Simulation summary

zircon-type ScPO4 (+1% biaxial strain parallel to (001)) was studied in DFT-PBEsol, where its computed E_g equals 4.6 eV. In experiments on unstrained ScPO4 (I41/amd), the optical gap is 7.0 eV (single crystal, excitonic).
Within DFT-PBE, a sheet of CaH2O2 (-3% biaxial strain in its plane) is found to have a VBM depth below vacuum of 4.8 eV.
Within rev-vdW-DF2, monoclinic Ni1 O3 P1 (space group C2/m, no. 12) is found to have an E_form of -1.4 eV per atom.
Within SevenNet-l3i5 (machine-learned potential), tetragonal Hf1 S8 Zr3 (space group I-42m, no. 121) (remark: without LO-TO splitting) is found to have a highest phonon wavenumber at q = 0 (without LO–TO splitting) of 360 cm-1.
Within DFT (LDA), GaAlO3 (space group Cm) is found to have a V/N of 10 Å^3/atom.
Within DFT-PBEsol, hexagonal Si1 Sn1 (space group P63/mmc, no. 194) is found to have a density of states within about 0.2 eV of the Fermi energy of 0.498 states/eV per atom, a mean carrier speed at the Fermi energy of 9.883 10⁵ m/s and a relative total energy (P-3m1 phase taken as zero) of 100.9 meV per atom.
Within mBJ, CdCl2-type MnCl2 (remark: not the ground state) is found to have a maximum site-projected spin moment of 4.458 μ_B.
tetragonal Cu1 O1 (space group P42/mmc, no. 131) (-2% [110] uniaxial strain) was studied in AM05, where its density of states within about 0.2 eV of the Fermi energy equals 0.549 states/eV per atom, its mean carrier speed at the Fermi energy equals 3.022 10⁵ m/s, its energy relative to the unstrained structure equals 0.060 meV per atom and its applied uniaxial stress (σ > 0 for tension) equals -0.036 GPa.
Within DFT-PBE, tetragonal Ge2 Nb1 Sn1 (space group P-4m2, no. 115) is found to have a c13 of 50.74 GPa, a c33 of 75.08 GPa, a c44 of 4.42 GPa, an isotropic Poisson ratio (VRH) of 0.451, a longitudinal sound velocity v_l (polycrystalline) of 3.450 km s⁻¹ and a transverse sound velocity v_t of the polycrystalline aggregate of 1.035 km s⁻¹.
rhombohedral Pb2 Se1 Te1 (space group R3m, no. 160) was studied in AM05 (remark: without LO-TO splitting), where its highest phonon wavenumber at q = 0 (without LO–TO splitting) equals 148 cm-1.
hexagonal Ir1 Ru5 (space group P-6m2, no. 187) (+1.6% [1-100] uniaxial strain) was studied in DFT (LDA) (remark: doubtful: the k-mesh, or the interpolation on it, may be too coarse), where its density of states within about 0.2 eV of the Fermi energy equals 0.808 states/eV per atom.
Within GFN1-xTB (tight binding), Si5Ge3 (space group P-43m) (at 0.5 GPa) is found to have a lowest ω_opt(Γ) (< 0 if imaginary) of 77.43 cm-1.
Within PET-OMat-S (machine-learned potential), orthorhombic Ag1 Ir1 Mo1 W1 (space group Pmm2, no. 25) (+1.6% [100] uniaxial strain) is found to have a V/N of 16 Å^3/atom.
D019 Ti3Al was studied in DFT-PBE, where its lowest ω_opt(Γ) (< 0 if imaginary) equals 140.4 cm-1.
3R-AgAlO2 was studied in PET-MAD-S 1.6 (machine-learned potential), where its V/N equals 11 Å^3/atom. Measurements on AgAlO2 (P63/mmc) find a volume of 11.09 Å³/atom (diffraction).
monoclinic Hf5 In1 N6 (space group C2/m, no. 12) was studied in DFT-PBE (remark: doubtful: it includes the strain energy of another functional's geometry), where its E_form equals -1.2 eV per atom.
Within DFT-r2SCAN, tetragonal C3 Nb2 Ta1 (space group I4/mmm, no. 139) (lattice fixed to that of TaNb2N3) is found to have a computed E_g of 0.0 eV.
t-ZrO2 (-0.75% [110] uniaxial strain) was studied in GW (G₀W₀@PBE), where its computed direct band gap equals 5.661 eV. In experiments on ZrO2 (tetragonal, P42/nmc), the smallest direct gap is 5.87 eV (film, nanostructure, 5 nm layers in Al2O3 nanolaminate, Al2O3 absorption subtracted, optical transmission and reflection).
Within DFT-PBEsol, tetragonal Mg1 O4 V2 (space group I41/amd, no. 141) (+1% biaxial strain parallel to (001)) (remark: doubtful: differences from other cells or methods may come from unequal k-meshes, smearings or other settings) is found to have a maximum site-projected spin moment of 1.264 μ_B. In the lab, unstrained Mg1 O4 V2 (I41/amd) shows an ordered moment of 0.7 μB (for V, neutron diffraction).
rhombohedral La4 O9 Y2 (space group R3, no. 146) was studied in DFT-PBE (remark: doubtful: it includes the strain energy of another functional's geometry), where its E_form equals -3.4 eV per atom.
Within DFT-r2SCAN, monoclinic Hf1 O8 Ti1 Zr2 (space group P2/m, no. 10) is found to have a distance from hafnium to the closest atom in its first coordination shell of 2.080 Å and a longest Hf–X distance (X = first-shell neighbor) of 2.090 Å.
A sheet of BiCl3 (+0.8% uniaxial strain in its plane, at right angles to a shortest lattice vector) was studied in DFT (LDA), where its energy relative to the unstrained structure equals 0.044 meV per atom and its in-plane uniaxial stress (+ tensile, − compressive) equals 0.034 N/m.
Within HSEsol, Li3SrAlTe4 (space group P-43m) (+2% biaxial strain in the (001) plane, other dimensions held) is found to have a computed E_g of 1.9 eV.
CsKCl2 (space group R-3m) (-0.5% biaxial strain in the (0001) plane) was studied in GW (G₀W₀@PBE), where its computed E_g equals 7.7 eV.